Computed values

At the DFT-r2SCAN level, monoclinic InNbO4 ([100] axis strained uniaxially by +1.6%) shows a computed lowest direct band-gap energy E_dir of 3.861 eV.
According to M05-2X, ilmenite-type ZnSnO3 [R-3, no. 148] has a computed lowest direct band-gap energy E_dir of 7.160 eV. Experimentally, it has an optical gap of 3.7 eV (at an unstated temperature, by optical absorption).